We ran GGA-PBEsol on AlBAs₂ [R3m, no. 160] (-0.8% biaxial strain in the (0001) plane) and found that its bulk modulus is 95 GPa. We ran BLYP on alpha-CuGaO₂ and found that its bulk modulus is 132 GPa. Experiment gives it a bulk modulus of 202 GPa (delafossite, powder). We ran GGA-PBE on KLi₃I₄ [Pm-3m, no. 221] and found that its bulk modulus is 16 GPa. We ran GGA-PBEsol on AgAl₃ [Pm-3m, no. 221] and found that its bulk modulus is 91 GPa.